Computed values

With SevenNet-l3i5 (machine-learned potential), we obtain for HfN4TiZr2 (Cm, #8) an energy of formation of -1.65 eV/atom.
Calculations on BiInO2Se (I4mm, #107) with DFT-r2SCAN (remark: doubtful: it includes the strain energy of another functional's geometry) yield an energy of formation of -1.10 eV/atom.
With vdW-DF-C09, we obtain for cubic SrHfO3 (Pm-3m) an energy of formation of -3.67 eV/atom. Experiment gives SrHfO3 (monoclinic) a formation enthalpy of -1827 kJ/mol.
With PBE+U, we obtain for CoO6WY (P-31c, #163) an energy of formation of -2.50 eV/atom.
With MACE-MPA-0 (machine-learned potential), we obtain for NaLiSO4 (P63) an energy of formation of -1.99 eV/atom.
With DFT-PBEsol, we obtain for Ce3ZrO8 (C2/m) an energy of formation of -3.47 eV/atom.
Calculations on zircon-type LuO4V with DFT-PBEsol yield an energy of formation of -3.15 eV/atom.
With DFT-PBEsol, we obtain for O6PbSrZr2 (Pmm2, #25) (remark: doubtful: it includes the strain energy of another functional's geometry) an energy of formation of -2.95 eV/atom.
With DFT-PBEsol, we obtain for HMnMo (P3m1, #156) an energy of formation of 0.01 eV/atom.
With PBE+D3(BJ), we obtain for MoTaS3Se (P-6m2) an energy of formation of -0.96 eV/atom.
With DFT-r2SCAN, we obtain for Hf2N5Nb2Ru (R3m, #160) (remark: doubtful: it includes the strain energy of another functional's geometry) an energy of formation of -1.15 eV/atom.
Calculations on LiCuB2Si2 (P-3m1) with DFT-PBE yield an energy of formation of 0.15 eV/atom.
With DFT-PBE, we obtain for HfMoN2 (P4/nmm) an energy of formation of -0.95 eV/atom.
With DFT-PBEsol, we obtain for N2NbTa (P-3m1, #164) an energy of formation of -1.19 eV/atom.
Calculations on TiGeO4 (Pmn21) with DFT-r2SCAN (remark: doubtful: it includes the strain energy of another functional's geometry) yield an energy of formation of -2.59 eV/atom.
With rev-vdW-DF2, we obtain for S2Se2SnW (P3m1, #156) an energy of formation of -0.34 eV/atom.
With DFT-r2SCAN, we obtain for Mg4HfTiO8 (C2/m) an energy of formation of -3.20 eV/atom.
With SevenNet-l3i5 (machine-learned potential), we obtain for N2OCl (R-3m) (remark: doubtful: it includes the strain energy of another functional's geometry) an energy of formation of 1.89 eV/atom.
With MACE-MPA-0 (machine-learned potential), we obtain for MgO6Sb2 (Cmmm, #65) an energy of formation of -1.87 eV/atom. In experiments on MgO6Sb2 (bystromite (tetragonal), P42/mnm), the formation enthalpy is -1743 kJ/mol (powder, 298.15 K, high-temperature oxide melt solution calorimetry).
With DFT (LDA), we obtain for SSeZr (I212121, #24) (remark: doubtful: it relaxed to a cell whose proportions differ from the given one's by over 8%) an energy of formation of -1.15 eV/atom.
Calculations on InGa2P2As (P3m1) with MACE-MPA-0 (machine-learned potential) yield an energy of formation of -0.32 eV/atom.
Calculations on Cd3O4Sr (R-3m, #166) with DFT-PBEsol yield an energy of formation of -1.50 eV/atom.
With DFT-PBE, we obtain for Ba2Ca2MgO8Pd3 (P4/mmm, #123) (remark: doubtful: it includes the strain energy of another functional's geometry) an energy of formation of -1.65 eV/atom.
Calculations on BiHf5Mn2 (I4/mcm, #140) with DFT-PBE yield an energy of formation of -0.08 eV/atom.